Simulation summary

## Be2Zn in Fd-3m
DFT (r2SCAN) results
mean atomic volume: 9.8 Å^3/atom

## AgNd3SiS7 in P63
r²SCAN+rVV10 results
mean atomic volume: 21.9 Å^3/atom

## Nb9Ca3Ba5O27 in R3
DFT (r2SCAN) results
mean atomic volume: 13.6 Å^3/atom

## TiZr3O8 in P1
DFT (r2SCAN) results
mean atomic volume: 11.4 Å^3/atom

## KSi4Se10H3 in P-1
r²SCAN+rVV10 results
mean atomic volume: 25.3 Å^3/atom

## Pt2In3Al in I-42d
DFT (PBEsol) results
mean atomic volume: 20.9 Å^3/atom

## IrZrAs in Pnma
r²SCAN+rVV10 results
mean atomic volume: 16.5 Å^3/atom

## Sn2SICl in Pnma
DFT (r2SCAN) results
mean atomic volume: 32.6 Å^3/atom

## KLuMg(CN2)F4 in Pnma
DFT (r2SCAN) results
mean atomic volume: 14.6 Å^3/atom

## RbTlC4O4 in Cm
DFT (r2SCAN) results
mean atomic volume: 16.4 Å^3/atom

## ZrLiSe2 in P-3m1
r²SCAN+rVV10 results
mean atomic volume: 19.9 Å^3/atom

## MoZnPb2O6 in R3m
DFT (r2SCAN) results
mean atomic volume: 13.1 Å^3/atom

## PtMgO3 in R3c
DFT (r2SCAN) results
mean atomic volume: 10.5 Å^3/atom

## AlMo2B in P63/mmc
DFT (PBEsol) results
mean atomic volume: 13.4 Å^3/atom

## post-perovskite calcium iridate
DFT (r2SCAN) results
mean atomic volume: 11.3 Å^3/atom
observed: volume 11.31 Å³/atom (293 K, diffraction)

## rubidium dititanate in C2/m
r²SCAN+rVV10 results
mean atomic volume: 18.7 Å^3/atom

## Lu2IrPd in P4/mmm
DFT (r2SCAN) results
mean atomic volume: 19.3 Å^3/atom

## SnRbF3 in R3m
r²SCAN+rVV10 results
mean atomic volume: 20.6 Å^3/atom
observed: SnRbF3 (P21/c): volume 20.64 Å³/atom (296 K, diffraction)

## GaPdLi in F-43m
DFT (r2SCAN) results
mean atomic volume: 16.9 Å^3/atom

## BiYAg2S4 in R-3m
DFT (r2SCAN) results
mean atomic volume: 21.8 Å^3/atom

## PbGaSr2 in Amm2
DFT (PBE) results
mean atomic volume: 34.6 Å^3/atom

## In3ScSr2O8 in Pmn21
DFT (r2SCAN) results
mean atomic volume: 13.1 Å^3/atom

## ThCr2Si2-type LaCo2Si2 in I4/mmm
DFT (r2SCAN) results
mean atomic volume: 16.2 Å^3/atom
observed: volume 16.27 Å³/atom (diffraction)

## Pd3Si in I4/mcm
DFT (r2SCAN) results
mean atomic volume: 14.3 Å^3/atom